Computed values

Be<sub>2</sub>BO<sub>2</sub>(BO<sub>3</sub>) in Ima2; DFT (r2SCAN); formation energy per atom: -2.76 eV per atom
La<sub>6</sub>ZnC<sub>3</sub> in R-3; DFT (r2SCAN); calculated density: 5.61 g/cm3; energy of cohesion: 4.96 eV per atom
AlB2-type chromium diboride; DFT (r2SCAN); largest local moment: 1.91 Bohr magnetons; magnetisation μ<sub>0M</sub>: 0.00 T; absolute spin polarisation at the Fermi level: 0.0 %; E(lowest non-FM order) − E(FM): -28 meV per magnetic atom; vs measured: ordered moment = 0.5 μB (hexagonal C32 (AlB2-type), single crystal, for Cr, neutron scattering)
LiFeSi<sub>2</sub>O<sub>6</sub> in P2<sub>1</sub>; r²SCAN+U; calculated density: 1.95 g/cm3; energy relative to competing phases: 127 meV atom⁻¹
Li<sub>2</sub>Ca in Fd-3m; DFT (r2SCAN); computed band gap: 0.00 eV
LiBC<sub>2</sub>O<sub>6</sub> in C222<sub>1</sub>; hybrid DFT (HSE06); computed smallest direct gap: 8.06 eV
CsLuHf<sub>2</sub>O<sub>6</sub> in P-31m; r²SCAN+rVV10; formation energy per atom: -3.44 eV per atom
Ca2AsBr in R-3m; DFT (PBE); calculated density: 3.38 g/cm3; energy relative to competing phases: -39 meV atom⁻¹; energy of cohesion: 3.60 eV per atom